First-principles data

Within r2SCAN, monoclinic LaCuTeS (space group No. 14) is found to have a net moment of 0.0 μB/atom.
Within r2SCAN, orthorhombic MgCdPtO4 (space group No. 74) is found to have a net moment of 0.0 μB/atom.
tetragonal KZn(SO4)Cl (space group No. 85) was studied in r2SCAN, where its net moment equals 0.0 μB/atom.
tetragonal K2Zn(N3)4 (space group No. 81) was studied in r2SCAN, where its net moment equals 0.0 μB/atom.
2H-CuAlO2 (space group No. 194) was studied in r2SCAN, where its net moment equals 0.0 μB/atom.
Within r2SCAN, rhombohedral YAlF6 (space group No. 148) is found to have a net moment of 0.0 μB/atom.
Li5Sr (space group P6/mmm) was studied in PBEsol, where its net moment equals 0.0 μB/atom.
tetragonal Pt3In (space group No. 139) was studied in r2SCAN, where its net moment equals 0.0 μB/atom.
Within r2SCAN+rVV10, rhombohedral TlSbSe2 (space group No. 160) is found to have a net moment of 0.0 μB/atom.
NaPd2PtCd2 (space group P4/mmm) was studied in r2SCAN, where its net moment equals 0.0 μB/atom.
tetragonal NaLu2Au3 (space group No. 123) was studied in r2SCAN, where its net moment equals 0.0 μB/atom.
Within r2SCAN+rVV10, PdSiSe (space group P213) is found to have a net moment of 0.0 μB/atom.
Within r2SCAN, rhombohedral KLaHf2O6 (space group No. 146) is found to have a net moment of 0.0 μB/atom.
tetragonal Be2SnS4 (space group No. 82) was studied in r2SCAN, where its net moment equals 0.0 μB/atom.
Within r2SCAN, orthorhombic YbPtGe (space group No. 62) is found to have a net moment of 0.0 μB/atom. Experiment gives YbPtGe (Pnma) a saturation moment per atom of 0.5 μB (single crystal, along a, magnetization at 2 K).
Within r2SCAN, thiospinel CuIr2S4 is found to have a net moment of 0.0 μB/atom.
trigonal Na3(N3)2F (space group No. 164) was studied in HSE06, where its net moment equals 0.0 μB/atom.
tetragonal BaAl4 (space group No. 139) was studied in r2SCAN, where its net moment equals 0.0 μB/atom.
cubic ScGa (space group No. 221) was studied in r2SCAN, where its net moment equals 0.0 μB/atom.
Y2Bi4O9 (space group C222) was studied in HSE06, where its net moment equals 0.0 μB/atom.
orthorhombic NaGe2Si4 (space group No. 63) was studied in r2SCAN+rVV10, where its net moment equals 0.0 μB/atom.
Within r2SCAN+D4, monoclinic Ag2CO3 is found to have a net moment of 0.0 μB/atom.
orthorhombic RbLiHfSe3 (space group No. 63) was studied in r2SCAN, where its net moment equals 0.0 μB/atom.
Within r2SCAN, Sc5Si3 (space group P63/mcm) is found to have a net moment of 0.0 μB/atom.
Li2ZnAl2O5 (space group P21) was studied in PBEsol, where its net moment equals 0.0 μB/atom.
Within r2SCAN, rhombohedral TmCuGaO4 (space group No. 160) (remark: 4f moments left out; the magnetic order is undecided) is found to have a net moment of 0.1 μB/atom.
Within r2SCAN+rVV10, tetragonal Zn2Si2O3(BO3)2 (space group No. 81) is found to have a net moment of 0.0 μB/atom.
Within r2SCAN, NaSr2Cu2I2 (space group P-6m2) is found to have a net moment of 0.0 μB/atom.
CaSc2TlC (space group P4/mmm) was studied in r2SCAN, where its net moment equals 0.0 μB/atom.
cubic CaDyS2 (space group No. 227) was studied in PBEsol (remark: 4f moments left out), where its net moment equals 0.0 μB/atom.
Within r2SCAN+rVV10, tetragonal Zn2NCl (space group No. 122) is found to have a net moment of 0.0 μB/atom.
Within r2SCAN, rhombohedral LiSnF3 (space group No. 160) is found to have a net moment of 0.0 μB/atom.